Sr2Sn (Pnma): calculated and measured properties

### Density
| source | value | notes |
|---|---|---|
| lab | 4.29 g/cm³ | NiSiTi type, X-ray diffraction |
| DFT (PBEsol) | 4.443 g/cm³ | calculated |
| DFT (PBE) | 4.21 g/cm³ | calculated |
| HSEsol | 4.4 g/cm³ | calculated |
| r²SCAN+rVV10 | 4.33 g/cm³ | calculated |
| HSE06+D3 | 4.59 g/cm³ | calculated |
| HSE06 hybrid DFT | 4.23 g/cm³ | calculated |
| r2SCAN meta-GGA | 4.25 g/cm³ | calculated |
| optB88-vdW | 4.35 g/cm³ | calculated |

### Volume
| source | value | notes |
|---|---|---|
| lab | 37.94 Å³/atom | diffraction |
| lab | 37.95 Å³/atom | diffraction |
| HSE06 hybrid DFT | 38.43 Å³/atom | calculated |
| r²SCAN+rVV10 | 37.6 Å³/atom | calculated |
| r2SCAN meta-GGA | 38.3 Å³/atom | calculated |
| PET-OMAD-S (machine-learned potential) | 36.5 Å³/atom | calculated |
| HSE06+D3 | 35.44 Å³/atom | calculated |
| HSEsol | 37.02 Å³/atom | calculated |
| DFT (PBEsol) | 36.62 Å³/atom | calculated |
| r²SCAN+D3(BJ) | 37.46 Å³/atom | calculated |
| MACE-MPA-0 (machine-learned potential) | 37.81 Å³/atom | calculated |
| DFT (PBE) | 38.64 Å³/atom | calculated |
| optB88-vdW | 37.39 Å³/atom | calculated |